Calculated properties

At the SG4 level, TiPtO4 (space group I41md) shows an elastic tensor component C$_{13}$ of 204.1 GPa, an elastic tensor component C$_{33}$ of 408.8 GPa, an elastic tensor component C$_{44}$ of 94.80 GPa, a ν (Hill average) of 0.351, a polycrystalline longitudinal sound velocity of 6.612 km/s and a v$_{t}$ (polycrystal) of 3.168 km/s. According to HSE06, ZrNb3C4 (space group Pmmm) has a DOS within ~0.2 eV of E$_{F}$ of 0.286 states/eV per atom. According to PET-OMAD-S (machine-learned potential), HfZrCS (space group P$\bar{6}$m2) has a formation enthalpy of -1.48 eV atom⁻¹. According to PBEsol, rock-salt sodium bromide (space group Fm$\bar{3}$m) has a hole effective mass m$_{h}$* harmonically averaged over directions of 0.948 m_e. According to revTPSS, NiGe (space group P213) has an atomic volume of 12.6 Å^3/atom. Measurements on NiGe (Pnma) find a volume of 13.40 Å³/atom (diffraction). According to HSE06, Sc2As (space group P4/nmm) has a bulk elastic modulus of 91 GPa. According to r2SCAN, Zr$_{3}$Zn (space group Pmmm) (remark: without LO-TO splitting) has a highest-frequency Γ mode without LO–TO splitting of 194 cm-1. At the r2SCAN level, Na$_{2}$LiSbSe$_{4}$ (space group I$\bar{4}$) shows a calculated smallest direct gap of 1.878 eV. At the PBEsol level, SrGa$_{3}$Al$_{4}$ (space group P4/mmm) shows a room-temperature resistivity of 18.2 micro-ohm cm. At the r2SCAN+rVV10 level, CaZn$_{7}$S$_{5}$Se$_{3}$ (space group P3m1) shows a hole effective mass m$_{h}$* harmonically averaged over directions of 0.459 m_e. At the r2SCAN-L level, PtCuZn (space group I4mm) shows a DOS within ~0.2 eV of E$_{F}$ of 0.261 states/eV per atom and a mean Fermi velocity ⟨v$_{F}$⟩ of 8.696 10⁵ m/s. According to r2SCAN, Bi$_{2}$GeO$_{5}$ (space group Cmc2$_{1}$) has an atomic volume of 14.6 Å^3/atom. As measured, it has a volume of 14.46 Å³/atom (diffraction).